DFT results

Calculations on a sheet of Pb2SBr2 (space group Cmcm) (1 layer) with rev-vdW-DF2 yield a formation energy of -0.81 eV per atom. With DFT-r2SCAN, we obtain for Ir3PtGa4 (space group P4/mmm) a lattice constant a of 2.908 Å and a lattice constant c of 13.37 Å. Calculations on the (010) face of AcCN<sub>2</sub>F (space group P2<sub>1</sub>/m) (8.2 Å film) with mBEEF (remark: doubtful: it includes the strain energy of another functional's geometry) yield a surface energy of 0.62 J/m². Calculations on MgNiO2 (space group Pmmm) with r2SCAN+rVV10 yield a largest spin moment on one atom of 1.579 μB. Calculations on the (100) face of PdTa (space group P4/nmm) (8.2 Å film) with rVV10 yield a work function of 4.37 eV. Calculations on RbSbF<sub>3</sub>Br (space group P-1) with DFT-HSE06 yield a volume of 23.8 Å³ per atom. Experimentally, it has a volume of 22.29 Å³/atom (diffraction). With OFR2, we obtain for the Li<sub>Al</sub> defect (site 2 of 2) in D022 Al<sub>3</sub>V (1 in 27) (remark: doubtful: the average over energy may be far from the value at the Fermi level itself, and can even change the other way) a density of states within about 0.4 eV of the Fermi level of 0.360 states/eV per atom. Calculations on the (010) face of AlInPSb (space group Cc) (4.2 Å film) with PBEsol+D3(BJ) yield an ionization energy of 5.25 eV. With SOGGA, we obtain for a neutral Ga vacancy (site 1 of 3) in Sr2Pt3Ga4Sn (space group P-4m2) (30-atom cell, from the pure elements) (remark: doubtful: it includes the strain energy of another functional's geometry) a formation energy of 2.17 eV. With DFT-HSE06, we obtain for the Zn<sub>Nb</sub> defect in Cr3Si-type AlNb<sub>3</sub> (1 in 24) a density of states within about 0.4 eV of the Fermi level of 0.748 states/eV per atom. With r2SCAN0, we obtain for the Ca<sub>Sn</sub> defect in SnCd<sub>2</sub>O<sub>4</sub> (space group Pbam) (1 in 4) a theoretical gap between filled and empty levels of 1.352 eV, a net spin moment of the cell of 2 μB and a largest spin moment on one atom of 0.682 μB. With rVV10, we obtain for Pt<sub>4</sub>SSe<sub>4</sub>Te<sub>3</sub> (space group Pm) a formation energy of -0.34 eV per atom. Calculations on FeMnCo2Ni8 (space group P-31m) with MACE-MPA-0 (machine-learned potential) yield a bulk modulus of 181 GPa. Calculations on GaCuPdY<sub>3</sub>Mg<sub>3</sub> (space group P-6) with r2SCAN-L (remark: doubtful: it includes the strain energy of another functional's geometry) yield a formation energy of -0.48 eV per atom. With r2SCAN+SOC, we obtain for the V<sub>Hf</sub><sup>0</sup> defect (site 2 of 2) in Mo<sub>3</sub>TiHf<sub>2</sub>N<sub>6</sub> (space group P1) (36-atom cell) a density of states within about 0.4 eV of the Fermi level of 0.353 states/eV per atom. Calculations on the (001) face of PtV<sub>2</sub> (space group Fmmm) (17.6 Å film) with DFT-PBEsol yield a density of states within about 0.2 eV of the Fermi level of 1.345 states/eV per atom. Calculations on GaIrBa<sub>2</sub>N (space group P4/mmm) with optB88-vdW (remark: doubtful: the cell's symmetry or starting geometry may have kept it from a lower structure) yield a density of states within about 0.4 eV of the Fermi level of 0.589 states/eV per atom. With DFT-r2SCAN, we obtain for the (11-20) face of HgNaCsF<sub>6</sub> (space group P312) (8.9 Å film) an ionization energy of 7.88 eV. Calculations on the (10-10) face of AlMo<sub>4</sub>Nb<sub>2</sub>Ti (space group R-3m) (6.5 Å film) with r2SCAN+SOC (remark: doubtful: it includes the strain energy of another functional's geometry) yield a surface energy of 2.68 J/m². Calculations on the (010) face of AlPt<sub>4</sub>Sc<sub>2</sub>Si (space group Amm2) (8.8 Å film) with DFT-r2SCAN yield a density of states within about 0.2 eV of the Fermi level of 0.398 states/eV per atom. Calculations on the Ti<sub>i</sub><sup>0</sup> defect in TiNb<sub>3</sub>C<sub>2</sub>Ge<sub>2</sub> (space group P3m1) (32-atom cell) with HISS yield a density of states within about 0.4 eV of the Fermi level of 0.326 states/eV per atom. With N12-SX, we obtain for the (100) face of ZnLaPO (space group P4/nmm) (10.0 Å film) a theoretical smallest direct gap of 1.968 eV. Experimentally, bulk ZnLaPO (P4/nmm) has a band gap of 1.5 eV (approximate). With r2SCAN+D3(BJ), we obtain for Zr<sub>4</sub>Se<sub>2</sub>Te<sub>3</sub>S<sub>3</sub> (space group Cm) a shear modulus (Hill average) of 19.68 GPa, a Young's modulus (Hill average) of 47.69 GPa, an energy of mixing from Zr2SeTe3 and Zr2SeS3 in the Pm structure of 14.68 meV/atom and a Poisson's ratio (Hill average) of 0.212. With DFT-PBEsol, we obtain for the Re<sub>Mn</sub> defect in full-Heusler Co<sub>2</sub>MnGe (1 in 8) (remark: doubtful: the average over energy may be far from the value at the Fermi level itself, and can even change the other way) a spin polarisation near the Fermi level of 42.96 %.